Calculated properties

Ga4NP2As (Cm), +1.2% (001) biaxial strain
functional: r²SCAN
remark: doubtful: the gap is so narrow that the bands may be crossed or inverted
computed direct band gap: 0.032 eV

LiZrRhSn (F-43m)
functional: HSE
computed direct band gap: 2.348 eV

CuAu-ordered copper indium disulfide, -1.5% (110) biaxial strain
functional: GGA-PBEsol
strain energy: 2.130 meV/atom
mean in-plane stress σ_∥ (positive = tensile): -1.113 GPa

TiZr2S3Se3 (P3m1)
functional: rVV10
min. optical phonon freq. at Γ (imag. as negative): -76.27 cm-1

BaSr3Cl4I4 (I4mm)
functional: GGA-PBEsol
cell volume per atom: 35.2 A^3/atom

Rb3AuCl2 (I4/mmm)
functional: GGA-PBEsol
computed direct band gap: 2.829 eV

BaRh (P63/mmc)
functional: HSE03
N(E) within ~0.2 eV of E_F: 0.463 states/eV per atom
mean Fermi velocity ⟨v_F⟩: 6.652 10⁵ m/s

Ti2MoS5Se (Cm)
functional: SCAN+rVV10
heat of formation: -1.17 eV/atom

Ba2BiTaO6 (C2/m)
functional: OFR2
cell volume per atom: 15.6 A^3/atom

In2SnSe5 (P1)
functional: GGA-PBEsol
cell volume per atom: 32.0 A^3/atom

Sr2HfAlO6 (Fm-3m)
functional: GGA-PBEsol
N(E) within ~0.2 eV of E_F: 0.460 states/eV per atom
polycrystalline shear modulus in the Voigt-Reuss-Hill approximation: 92.97 GPa
VRH-averaged elastic modulus E: 235.2 GPa
C11: 307.6 GPa
C12: 96.73 GPa
C44: 85.48 GPa

CaLaPdZn2 (Imm2), +2.4% (100) biaxial strain
functional: GGA-PBEsol
remark: without LO-TO splitting
highest optical phonon frequency at Γ: 209 cm-1

KGaH4 (potassium tetrahydrogallate) (F-43m)
functional: HISS
computed band gap: 6.32 eV

Al2CTe (I-42d)
functional: MACE-MPA-0 (machine-learned potential)
remark: without LO-TO splitting
highest optical phonon frequency at Γ: 546 cm-1

V2Te (P4/nmm)
functional: optB88-vdW
computed band gap: 0.00 eV

LuScCu2O4 (P-3m1)
functional: LDA+U
average ε_∞: 4.863
mean long-wavelength refractive index: 2.205
extraordinary minus ordinary refractive index: -0.100

Ga3InN3As (P3m1)
functional: GGA-PBEsol
remark: without LO-TO splitting
highest optical phonon frequency at Γ: 687 cm-1

Hf2RhCu3 (P4mm)
functional: GGA-PBEsol
N(E) within ~0.2 eV of E_F: 0.503 states/eV per atom

LaIrGaN (P4/nmm), on the lattice of LaPtGaN
functional: LDA
N(E) within ~0.2 eV of E_F: 0.393 states/eV per atom

VTaCB (P-6m2)
functional: BLYP
cell volume per atom: 13.1 A^3/atom

CdZn3O4 (Amm2)
functional: TM
remark: doubtful: the cell isn't fully relaxed
computed direct band gap: 0.230 eV
experiment: CdZn3O4 (alloy, P63mc): band gap 2.46 eV (film, near-band-edge luminescence)

Ru2CuAl (Pmmm)
functional: GGA-PBEsol
cell volume per atom: 12.9 A^3/atom

SrSnSe2 (R-3m)
functional: evGW@r²SCAN
computed direct band gap: 1.736 eV

PtAg3 (Pm-3m), +2% [001] uniaxial strain
functional: MACE-MPA-0 (machine-learned potential)
remark: without LO-TO splitting
highest optical phonon frequency at Γ: 161 cm-1

SrIr2In2 (I4/mmm)
functional: r²SCAN
electrical resistivity at 300 K: 17.0 μΩ cm

InAlBP3 (P3m1)
functional: HSE
min. optical phonon freq. at Γ (imag. as negative): 67.82 cm-1

Sc2SeP (R-3m)
functional: GGA-PBEsol
remark: without LO-TO splitting
highest optical phonon frequency at Γ: 349 cm-1

6H-ZnS (P63mc)
functional: LDA
cell volume per atom: 18.7 A^3/atom
experiment: ZnS (10-layer polytype, P63mc): volume 19.76 Å³/atom (diffraction)

Cd5SeTe4 (I-4)
functional: r²SCAN
ρ: 5.645 g/cm^3
average nearest-neighbour interatomic distance: 2.753 Å
unit-cell parameter a: 10.23 Å
cell length c: 6.471 Å
mean Cd-site bond distance (CN = 4): 2.804 Å

CeTeCl (P4/nmm)
functional: r²SCAN
heat of formation: -2.12 eV/atom

Ag2B2SeTe3 (C2)
functional: LDA
cell volume per atom: 21.5 A^3/atom

Ti6N (P-31m)
functional: LDA
N(E) within ~0.2 eV of E_F: 0.928 states/eV per atom